DFT results

* NbRh in P2/m, at a pressure of 3 GPa: PBEsol lowest q = 0 optical phonon frequency ν_opt (minus sign if imaginary) 84.31 cm^-1
* Cd₆SSeTe₄ in P3m1: rVV10 (remark: doubtful) mean atomic volume 27.0 A^3/atom
* Sn₄CdS₃Se₂ in I4mm: optB88-vdW (remark: doubtful: it includes the strain energy of another functional's geometry) ΔHf -0.54 eV/atom
* Zr4SiC2S in P-6m2: HSE06 mean atomic volume 15.6 A^3/atom
* ilmenite-type calcium metaplumbate in R3̄: HSE06 B0 120 GPa
* CsBH4 in F-43m: r²SCAN mean atomic volume 16.4 A^3/atom
* TaNiGe₂ in P4/mmm: rev-vdW-DF2 ΔHf 0.02 eV/atom
* PbHg2MgTe4 in I-4: LDA lowest q = 0 optical phonon frequency ν_opt (minus sign if imaginary) 22.72 cm^-1
* InGa₂B₂P₅ in R3m, at a pressure of 1.5 GPa: r²SCAN calculated smallest valence-to-conduction band gap at the same k-point 0.573 eV
* Mn₂Fe₂PdCo in P2/m: PBEsol (remark: doubtful) longitudinal wave speed cL in a polycrystal 5.843 km s⁻¹, transverse wave speed cT in a polycrystalline solid 3.734 km s⁻¹, Debye temperature ΘD from the average sound velocity 548.8 K
* ordered Al₁.₅Ga₀.₅Te₃ in P1: SevenNet-0 (machine-learned potential) transverse wave speed cT in a polycrystalline solid 1.546 km s⁻¹, Debye temperature ΘD from the average sound velocity 160.1 K
* In₂Si₂S₃O₃ in P1: r²SCAN+D3(BJ)-ATM CBM effective mass 0.53 m₀
* Rb₂PbZnF₆ in Fm3̄m, at a pressure of 5 GPa: HSE06 calculated electronic band gap 5.44 eV
* hcp elemental cadmium, -2.25% [112̄0] uniaxial strain: PBEsol lowest q = 0 optical phonon frequency ν_opt (minus sign if imaginary) 38.44 cm^-1, λep 0.450, conduction-electron mean free path at 300 K 15.88 nm [lab value: unstrained Cd (P63/mmc): electron–phonon coupling constant = 0.38 (by McMillan's formula, inverted McMillan formula from Tc and the Debye temperature)]
* SnPb2SiO8 in P2/m: MACE-MPA-0 (machine-learned potential) B0 165 GPa
* SnGe₂STe₂ in P3m1, at a pressure of 2 GPa: r²SCAN lowest q = 0 optical phonon frequency ν_opt (minus sign if imaginary) 56.26 cm^-1, average lattice thermal conductivity at 300 K 1.962 W/(m·K), 300 K lattice thermal conductivity (LTC) transverse to the c axis 2.313 W/(m·K), c-axis component of the lattice thermal conductivity tensor at 300 K 1.262 W/(m·K), mean phonon thermal conductivity κph at 300 K, excluding phonon-isotope scattering 1.987 W/(m·K)
* Ta₂VCN₂ in Cm: SG4 density of states within about 0.2 eV of the Fermi energy 0.538 states/eV per atom
* LiPS in P2₁/m: LDA ΔHf -0.72 eV/atom
* TlSiS₃ in P3̄1m, biaxially strained by +1.5% in the (0001) plane: LDA lowest q = 0 optical phonon frequency ν_opt (minus sign if imaginary) 25.56 cm^-1
* TiAlC2 in P4/mmm: PBEsol+DMFT largest long-lived d-shell local moment in the paramagnetic state 0.011 Bohr magnetons, largest unscreened (instantaneous) d-shell local moment 1.460 Bohr magnetons, mass enhancement m*/m 1.015
* Ti₄GaO₂S in P6̄m2: r²SCAN (remark: doubtful) ab-plane electron-phonon resistivity at 300 K 159.9 micro-ohm cm, e-ph resistivity at 300 K (I ∥ c) 156.7 micro-ohm cm, λep 1.105, conduction-electron mean free path at 300 K 1.439 nm
* V2Nb2CN in P3m1: BEEF-vdW mean atomic volume 12.4 A^3/atom
* wurtzite cadmium monoxide, biaxially strained by +3% in the (101̄0) plane: PBEsol calculated electronic band gap 0.00 eV [lab value: unstrained CdO (rocksalt, Fm-3m): band gap = 0.84 eV (300 K, indirect)]
* B₄N₂PAs in P3m1, shear strain of +2.25% between the [112̄0] and [0001] directions: LDA density of states within about 0.2 eV of the Fermi energy 0.063 states/eV per atom
* Pt2Ag5 in C2/m: PBEsol ΔHf 0.02 eV/atom
* Mg₃Sc₄Rh in P4/mmm: r²SCAN spin polarization near the Fermi level 5.86 %
* kesterite Cu2ZnSnSe4 in I-4, +4.5% shear strain between [110] and [001]: HSE06 calculated smallest valence-to-conduction band gap at the same k-point 0.826 eV, E_strain 5.566 meV/atom, τ_shear 1.690 GPa [lab value: unstrained Cu2ZnSnSe4 (I-4): band gap = 1.0 eV (direct)]
* Sc₂PSe in P4/mmm: PBEsol c13 28.37 GPa, c33 246.0 GPa, c44 46.83 GPa, Drude plasma energy ħω_p averaged over directions 4.912 eV, in-plane Drude plasma frequency 4.882 eV, Drude plasma energy ħω_p along the c axis 4.972 eV
* Cs3Ag2I in P4/mmm: PBEsol c33 15.38 GPa, c44 7.55 GPa, Poisson's ratio νH in the Hill approximation 0.236, longitudinal wave speed cL in a polycrystal 1.992 km s⁻¹, transverse wave speed cT in a polycrystalline solid 1.172 km s⁻¹, Debye temperature ΘD from the average sound velocity 110.8 K
* BaSrSe2O8 in R-3: HSE06 CBM effective mass 0.50 m₀
* V₃CrW₂ in Amm2: LAK calculated electronic band gap 0.00 eV
* Sr₂Au in Pnnm: PBEsol mean atomic volume 39.8 A^3/atom